## La2PtCuGe2 in P-6m2, hexagonal
PBEsol results
B0: 93 GPa

## Cd3Hg2Zn2Te7 in R3m
PET-OMat-S (machine-learned potential) results
E_f: -0.36 eV per atom

## Ti4CuGaC2 in P-6m2, hexagonal
SCAN results
density of states N(E) averaged over approximately EF ± 0.2 eV: 0.661 states/eV per atom

## Y4Pt3Pd in P4/mmm, tetragonal
PET-OMat-S (machine-learned potential) results
cell volume per atom: 21.5 Å³/atom

## rocksalt SrO in Fm-3m, cubic, at a pressure of 8 GPa
PBEsol results
electron effective mass: 0.48 m_e
expt.: SrO (Fm-3m) at ambient pressure: electron mass 0.77 m_e (polaron, Hall mobility)

## Ga2BP3 in P3m1, trigonal
r2SCAN results
remark: without LO-TO splitting
top zone-centre optical mode: 727 cm⁻¹

## LaInC in P4/nmm, tetragonal
PBEsol results
Drude plasma energy ħω_p averaged over directions: 4.797 eV
ωp (basal plane): 5.543 eV
free-carrier plasma energy in the c direction: 2.755 eV
directionally averaged resistivity–mean free path product: 14.21 10⁻¹⁶ Ω m²
product of resistivity and electron mean free path in the ab plane: 11.03 10⁻¹⁶ Ω m²
ρ0 × λ (∥ c): 33.64 10⁻¹⁶ Ω m²

## Zn2GeSiAs4 in I-4, tetragonal
MACE-MPA-0 (machine-learned potential) results
Voigt–Reuss–Hill shear modulus: 29.83 GPa
isotropic Young's modulus in the Voigt–Reuss–Hill (VRH) scheme: 78.05 GPa
elastic constant C11: 98.04 GPa
elastic constant C12: 55.80 GPa
elastic constant C13: 54.64 GPa
elastic constant C33: 86.33 GPa

## PbO in I4/m, tetragonal
PBEsol results
cell volume per atom: 22.6 Å³/atom
expt.: PbO (P4/nmm): volume 19.63 Å³/atom (78 K, diffraction)

## Cd4Hg2Se2TeS3 in C2, at 6 GPa
HSE06 results
computed min. direct gap: 1.277 eV

## CsK2Br3 in Immm, orthorhombic
r2SCAN results
length of lattice vector a: 4.804 Å
lattice constant b: 6.941 Å
c: 14.60 Å
ρ_calc: 3.075 g/cc
⟨dNN⟩: 3.327 Å
shortest bond length from Br to its first coordination sphere: 3.272 Å

## Y2Pt2Cd in C2/m, monoclinic
PBEsol results
density of states N(E) averaged over approximately EF ± 0.4 eV: 0.593 states/eV per atom
maximum zone-centre vibrational frequency of the computational cell: 196.1 cm⁻¹

## BeHgGe2As4 in I-42m, tetragonal
LDA results
density of states N(E) averaged over approximately EF ± 0.2 eV: 0.083 states/eV per atom

## BaCdIn3 in I4mm
r2SCAN results
cell volume per atom: 29.5 Å³/atom

## GaAlAs2 in P3m1, trigonal, under biaxial strain of +1% in the (0001) plane
HSE06 results
computed energy gap: 1.46 eV

## CdGa2O4 in P-42m, tetragonal
r2SCAN+D3(BJ) results
computed energy gap: 2.05 eV
expt.: CdGa2O4 (Fd-3m): band gap 3.5 eV (powder, diffuse reflectance)